ordered Na0.75Li0.25NbO3 (#5) was studied in r2SCAN, where its me* equals 3.04 m_e.

ordered GeS0.2Te0.8 (#8) was studied in PBE, where its calculated band gap Eg equals 0.58 eV.

A neutral Ge monovacancy (VGe) in LiGe2N3 (#36) (36-atom supercell) was studied in HSE06, where its calculated widest band gap in the vicinity of the Fermi level equals 1.884 eV, its calculated electronic gap between occupied and empty levels equals 0.917 eV, its total spin moment per cell equals 4 μB and its largest atomic spin magnetic moment equals 1.178 μB. Measurements on undoped LiGe2N3 (Cmc21) find a band gap of 3.9 eV (powder, diffuse reflectance).

A neutral Ni monovacancy (VNi) in L12 NiPt3 (#221) (32-atom supercell) was studied in PBE, where its average displacement of first-nearest-neighbor atoms away from the defect site equals -0.022 angstrom and its max. displacement of host atoms equals 0.022 angstrom.

Within LDA, a (110) slab of Ni3Pd (#47) (4.1 Å thick) is found to have a WF of 5.38 eV.

Within PBEsol, WP2 (#12) is found to have an average volume per atom of 14.4 Å^3/atom. In the lab, it shows a volume of 14.60 Å³/atom (diffraction).

A Ga-for-Ge substitution (GaGe) (site 2 of 3) in ordered Ge1.5Si1.5N4 (#9) (1/6 substitution) was studied in PBE, where its substitution energy E_sub equals 1.03 eV.

Within rigid-ion Morse (force field), Sr2SnTiO6 (P4/mmm) is found to have a Voigt–Reuss–Hill shear modulus of 94.50 GPa, an E_Hill of 237.3 GPa, a C11 of 297.2 GPa, a C12 of 84.85 GPa, a C13 of 105.3 GPa and a C33 of 270.0 GPa.